Relaxed structures from a DFT study of Li on Al's site in AlAs (F-43m)

They can include metastable forms and reference structures, such as a clean host or a free molecule. Learned potentials proposed many of the starting structures, and made any amorphous part.

A periodic cell (Al26As27Li, net moment 2 μB), relaxed in HSE06:
54
Lattice="-8.5181 0 8.5181 0 8.5181 8.5181 -8.5181 8.5181 0" pbc="T T T"
Al -5.643 5.658 0.022
Al -2.864 0.048 2.841
Al -5.682 2.845 2.837
Al -8.496 5.652 2.879
As -4.266 4.274 4.252
As -7.093 7.116 4.258
As -9.939 9.953 4.257
Al -0.034 5.679 5.649
Al -5.68 0.043 5.657
Al -2.851 2.849 5.668
Al -11.354 5.677 5.679
Al -5.686 5.684 5.679
Al -8.521 8.523 5.674
As -7.111 4.262 7.086
As -9.94 7.107 7.093
As -4.263 7.12 7.077
As -7.103 9.948 7.092
As -12.778 9.951 7.096
As -9.946 12.781 7.088
Al -5.71 2.83 8.504
Al -8.523 5.675 8.512
Al -2.871 5.675 8.478
Al -11.362 8.52 8.514
Al -5.68 8.521 8.51
Al -8.523 11.36 8.512
Li -8.505 16.968 8.56
As -9.949 4.264 9.926
As -12.778 7.116 9.945
As -7.11 7.114 9.922
As -9.942 9.946 9.93
As -4.269 9.96 9.918
As -12.791 12.771 9.937
As -7.102 12.78 9.933
As -15.581 9.964 9.977
As -10.05 15.495 10.058
Al -8.528 2.835 11.329
Al -5.698 5.689 11.335
Al -11.356 5.686 11.351
Al -8.523 8.52 11.354
Al -14.189 8.552 11.367
Al -11.356 11.358 11.36
As -9.957 7.122 12.773
As -12.763 9.944 12.79
As -7.116 9.957 12.767
As -15.616 12.774 12.763
As -9.938 12.761 12.799
As -12.785 15.61 12.771
Al -11.317 8.582 14.236
Al -8.559 11.318 14.239
Al -14.192 11.36 14.195
As -15.509 15.509 15.519
As -12.759 12.767 15.615
As -9.884 9.894 15.672
Al -11.317 11.323 16.995

A periodic cell (Al26As27Li, charge +1, net moment 3 μB), relaxed in HSE06:
54
Lattice="-8.5181 0 8.5181 0 8.5181 8.5181 -8.5181 8.5181 0" pbc="T T T"
Al -5.672 5.659 0.017
Al -2.864 2.852 0.06
Al -2.846 0.017 2.844
Al -5.68 2.84 2.84
Al -8.505 5.659 2.848
Al -2.848 5.679 2.843
Al -0.054 2.853 2.865
Al -5.648 8.483 2.873
As -4.264 4.259 4.255
As -7.107 7.096 4.264
As -9.951 9.93 4.27
Al -2.872 8.477 5.647
Al -5.675 0.018 5.673
Al -2.845 2.841 5.673
Al -8.461 2.853 5.653
Al -11.346 5.673 5.691
Al -5.676 5.679 5.671
Al -0.023 5.663 5.673
Al -8.521 8.516 5.683
Al -5.687 11.338 5.687
As -7.099 4.275 7.097
As -9.938 7.101 7.1
As -4.268 7.096 7.101
As -12.766 9.931 7.087
As -7.107 9.933 7.102
As -9.943 12.766 7.094
Li -8.492 0.065 8.549
Al -5.655 2.853 8.463
Al -8.52 5.687 8.518
Al -2.847 5.663 8.494
Al -11.354 8.516 8.517
Al -5.687 8.513 8.514
Al -8.523 11.353 8.514
As -9.94 4.275 9.939
As -12.773 7.096 9.931
As -7.101 7.101 9.937
As -9.935 9.933 9.931
As -4.274 9.927 9.945
As -12.782 12.767 9.948
As -7.101 12.767 9.936
As -10 15.543 9.996
As -15.48 10.066 10.076
Al -5.693 5.675 11.347
Al -8.524 8.513 11.351
Al -11.35 11.338 11.352
As -9.936 7.095 12.77
As -12.775 9.946 12.78
As -7.092 9.927 12.764
As -15.609 12.768 12.775
As -9.95 12.765 12.784
As -12.778 15.594 12.778
As -10.075 10.066 15.478
As -12.772 12.764 15.605
As -15.56 15.544 15.556

A periodic cell (Al26As27Li), relaxed in DD-RSH-CAM:
54
Lattice="-8.5181 0 8.5181 0 8.5181 8.5181 -8.5181 8.5181 0" pbc="T T T"
Al -5.64 5.668 0.03
Al -5.674 2.85 2.844
Al -2.857 0.053 2.861
Al -8.489 5.657 2.888
As -4.259 4.278 4.259
As -7.086 7.118 4.259
As -9.928 9.959 4.269
Al -0.037 5.672 5.639
Al -5.665 0.05 5.667
Al -2.843 2.853 5.677
Al -11.34 5.683 5.692
Al -5.685 5.685 5.683
Al -8.513 8.522 5.68
As -7.103 4.262 7.094
As -9.927 7.112 7.106
As -4.264 7.125 7.08
As -12.768 9.955 7.109
As -7.095 9.951 7.1
As -9.936 12.784 7.098
Al -5.721 2.812 8.526
Al -8.514 5.675 8.521
Al -2.882 5.667 8.475
Al -11.354 8.52 8.522
Al -5.674 8.525 8.52
Al -8.512 11.364 8.522
Li -8.55 16.946 8.518
As -9.941 4.264 9.933
As -7.097 7.11 9.934
As -15.646 9.91 9.915
As -9.932 9.948 9.938
As -4.258 9.962 9.929
As -12.797 12.766 9.936
As -7.094 12.789 9.944
As -12.777 7.121 9.952
As -10.07 15.479 10.076
Al -8.506 2.821 11.321
Al -5.683 5.686 11.348
Al -14.215 8.571 11.341
Al -11.354 5.688 11.352
Al -8.512 8.522 11.36
Al -11.355 11.363 11.359
As -9.956 7.127 12.771
As -12.779 9.953 12.773
As -7.106 9.961 12.775
As -15.615 12.774 12.76
As -9.937 12.764 12.799
As -12.776 15.613 12.784
Al -11.343 8.58 14.212
Al -8.546 11.325 14.243
Al -14.192 11.366 14.195
As -15.504 15.503 15.505
As -9.912 9.905 15.643
As -12.759 12.772 15.615
Al -11.315 11.331 17.01

A periodic cell (Al26As27Li, charge +1, net moment 3 μB), relaxed in DD-RSH-CAM:
54
Lattice="-8.5181 0 8.5181 0 8.5181 8.5181 -8.5181 8.5181 0" pbc="T T T"
Al -5.672 5.66 0.022
Al -2.862 2.853 0.061
Al -2.844 0.015 2.848
Al -5.676 2.839 2.844
Al -8.501 5.66 2.849
Al -2.845 5.68 2.846
Al -0.053 2.85 2.864
Al -5.649 8.481 2.872
As -4.26 4.26 4.26
As -7.106 7.097 4.27
As -9.949 9.931 4.272
Al -2.871 8.481 5.648
Al -5.671 0.016 5.676
Al -2.842 2.841 5.677
Al -8.458 2.855 5.656
Al -11.344 5.672 5.695
Al -5.673 5.681 5.675
Al -0.021 5.665 5.676
Al -8.52 8.518 5.688
Al -5.687 11.338 5.688
As -7.097 4.276 7.099
As -9.936 7.101 7.103
As -4.264 7.098 7.104
As -12.765 9.931 7.09
As -7.105 9.934 7.106
As -9.941 12.768 7.097
Li -8.51 0.075 8.529
Al -5.656 2.85 8.467
Al -8.518 5.686 8.521
Al -2.844 5.665 8.498
Al -11.351 8.518 8.519
Al -5.683 8.515 8.518
Al -8.521 11.353 8.517
As -9.939 4.275 9.941
As -12.769 7.097 9.933
As -7.099 7.101 9.939
As -9.932 9.934 9.935
As -4.269 9.928 9.948
As -12.781 12.767 9.949
As -7.098 12.765 9.941
As -9.992 15.548 9.997
As -15.487 10.054 10.07
Al -5.692 5.673 11.349
Al -8.52 8.514 11.355
Al -11.35 11.338 11.354
As -9.934 7.097 12.773
As -12.778 9.945 12.779
As -7.089 9.928 12.769
As -15.61 12.767 12.776
As -9.948 12.766 12.783
As -12.776 15.591 12.78
As -10.076 10.072 15.478
As -12.774 12.766 15.607
As -15.559 15.548 15.563
